| Compound | Symmetry | System | experiment | Theory | Volume per atom [Å3/atom] |
|---|---|---|---|---|---|
| Cl4 F2 Ti1 Zr1 | I4/mmm | - | - | SevenNet-l3i5 (machine-learned potential) | 25.6 |
| Cu1 La1 S2 | R$\bar{3}$m | - | Cu1 La1 S2 (P21/c): volume 20.70 Å³/atom (diffraction) | vdW-DF3-opt2 | 29.1 |
| fergusonite LaNbO$_4$ | - | - | volume 13.85 Å³/atom (diffraction) | MACE-MPA-0 (machine-learned potential) | 14.4 |
| Au2 Sb1 | Fm$\bar{3}$m | - | - | DFT-PBEsol | 22.4 |
| ordered BaSe$_{0.5}$Te$_{0.5}$ | R$\bar{3}$m | - | - | DFT-PBEsol | 38.3 |
| Cd3 Ga1 In2 P3 Se3 | Cm | under biaxial strain of +1.6% in the (010) plane | - | DFT-PBEsol | 26.1 |
| Al1 Be1 Ga1 Se4 | I$\bar{4}$ | under biaxial strain of -1.6% in the (001) plane | - | r2SCAN+D3(BJ) | 21.7 |
| N2 V1 Y1 | P6$_3$/mmc | - | - | MS-B86bl | 11.2 |
| SiO2 | Ibam | -3.6% uniaxial strain along [100] | unstrained SiO2 (P3221): volume 12.55 Å³/atom (diffraction) | DFT-PBEsol | 12.8 |
| ordered CdS$_{0.25}$Se$_{0.75}$ | Pm | - | - | Stillinger-Weber (force field) | 26.9 |
| Ca1 H2 Pt1 | R$\bar{3}$m | - | - | PET-MAD-S 1.6 (machine-learned potential) | 14.1 |
| Al3 As2 In1 Sb2 | Cm | - | - | r2SCAN+D4 | 27.1 |
| Ba2SeH2 | P-3m1 | - | - | DFT (LDA) | 25.6 |
| Ga6NP5 | Pmm2 | - | - | DFT-PBEsol | 18.4 |
| Cd1 Hg2 S4 Zn1 | R3m | - | - | PET-OMat-S (machine-learned potential) | 25.0 |
| Zr$_2$CS MAX phase | P6$_3$/mmc | under biaxial strain of -1.5% in the (10$\bar{1}$0) plane | unstrained Zr2CS (P63/mmc): volume 15.12 Å³/atom (diffraction) | DFT (r2SCAN) | 15.2 |
| Al | I4/mmm | - | Al (Fm-3m): volume 16.60 Å³/atom (diffraction) | vdW-DF3-opt1 | 17.2 |
| 9R-BaRuO$_3$ | - | under uniaxial strain of -1.6% in the [0001] direction | unstrained BaRuO3 (R-3m): volume 13.78 Å³/atom (diffraction) | hybrid DFT (HSE06) | 13.4 |
| B2 Nb4 S1 Sn1 | P$\bar{6}$m2 | - | - | DFT (LDA) | 14.7 |
| AuGa7 | Fm-3m | - | - | HSE12 | 18.0 |
| Ag2 F1 Na1 Po1 | P4/mmm | - | - | DFT (r2SCAN) | 20.6 |
| Ba1 Bi1 Mg2 Sb1 | P3m1 | - | - | PET-OMAD-S (machine-learned potential) | 32.5 |
| gamma-GaSe | R3m | - | GaSe (P63/mmc): volume 24.13 Å³/atom (diffraction) | SCAN+rVV10 | 24.4 |
| Pb3 Se4 Sn2 Te1 | R3m | - | - | DFT-PBEsol | 28.5 |